Computed values

1. Zr2AgB2 (P63/mmc): r2SCAN meta-GGA net magnetic moment μ 0.12 Bohr magnetons per atom
2. Ni3Zn (I4/mmm): r2SCAN meta-GGA maximum local moment m_max 0.72 μ_B, saturation magnetization 0.41 T, abs(P(E_F)) 62 %, FM stabilisation energy against the most favourable competing order 34 meV per magnetic atom
3. Na2PdBr5 (P1): r2SCAN+rVV10 V/N 27.6 Å^3/atom
4. GdPtSi (P63/mmc): r2SCAN meta-GGA V/N 20.4 Å^3/atom
5. Na2MgC4 (P42/nmc): r2SCAN meta-GGA theoretical min. direct gap 4.69 eV
6. Rb6V11O28 (Cm): r2SCAN+U (remark: the magnetic order is undecided) maximum local moment m_max 0.61 μ_B, saturation magnetization 0.08 T
7. Sc2TeCl4 (C2/c), no spin: r2SCAN+U+rVV10 theoretical min. direct gap 1.63 eV
8. Ti2FeRu5B2 (P4/mbm): r2SCAN meta-GGA maximum local moment m_max 2.95 μ_B, saturation magnetization 0.00 T, abs(P(E_F)) 0.0 %, FM stabilisation energy against the most favourable competing order -43 meV per magnetic atom
9. K2AuBr4 (P4/mmm): r2SCAN meta-GGA V/N 34.6 Å^3/atom
10. RbBiF6 (R-3): DFT (PBE) V/N 19.2 Å^3/atom [experiment: volume = 16.93 Å³/atom (diffraction)]
11. Pd5Bi (Cmme): r2SCAN meta-GGA modulus of rigidity (G) 36 GPa, Young's modulus (Y) 100 GPa
12. AgInSnS4 (I-4): r2SCAN+rVV10 net magnetic moment μ 0.00 Bohr magnetons per atom
13. Ca2Zn3SiP2 (P63/mmc): r2SCAN meta-GGA V/N 19.8 Å^3/atom
14. NaSr2NI2 (R-3m): r2SCAN meta-GGA V/N 28.6 Å^3/atom
15. Tl5Mo6Te8 (Pm): r2SCAN meta-GGA formation energy from the elements -0.32 eV per atom
16. LiPrTiO4 (P4/nmm): r2SCAN meta-GGA V/N 12.1 Å^3/atom